According to PET-OMat-S (machine-learned potential), CuBS2 (I-42d) (+0.5% uniaxial strain along [110]) has a volume of 14.2 Å³/atom.
According to r²SCAN, TiAl3-type TaPd₃ has a volume of 15.2 Å³/atom. When it is measured, the volume is 15.01 Å³/atom (diffraction).
According to HSE, Cs₃AuBr₂ (Immm) has a volume of 50.4 Å³/atom.
According to GGA-PBEsol, molybdenum monophosphide (MoP) (Fm3̄m) has a volume of 14.7 Å³/atom. In the lab, MoP (P-6m2) shows a volume of 14.35 Å³/atom (diffraction).
According to GGA-PBEsol, Mg3S2Se (Immm) has a volume of 18.3 Å³/atom.
At the r²SCAN level, Ru3CN2 (Amm2) shows a volume of 10.6 Å³/atom.
At the r²SCAN+D3(BJ) level, ordered Si₀.₅Sn₀.₅ (P6̄m2) (under 1 GPa) shows a volume of 26.4 Å³/atom.
According to HSE, BaGe2O5 (C2/c) has a volume of 12.9 Å³/atom.
According to GGA-PBEsol, IrPdCuGa (F-43m) (-1% biaxial strain in the (001) plane) has a volume of 13.2 Å³/atom.
According to GGA-PBEsol, CsRbIn₂I₄ (C2) has a volume of 46.5 Å³/atom.
According to GGA-PBEsol, AlGa₃P₂Sb₂ (C2) (-3% equibiaxial strain in (100)) has a volume of 23.2 Å³/atom.
At the B1WC level, Rb₂LiInF₆ (Fm3̄m) shows a volume of 14.6 Å³/atom.
At the GGA-PBEsol level, SrTl₂P₂ (P6₃/mmc) shows a volume of 27.1 Å³/atom.
At the MACE-MPA-0 (machine-learned potential) level, MoMn₂Al (Fm3̄m) (-4.5% equibiaxial strain in (001)) shows a volume of 12.5 Å³/atom.
At the r²SCAN level, Sc2YN3 (Pmmn) shows a volume of 12.5 Å³/atom.
At the DFT-LDA level, IrPtAl₂ (Cmme) shows a volume of 13.9 Å³/atom.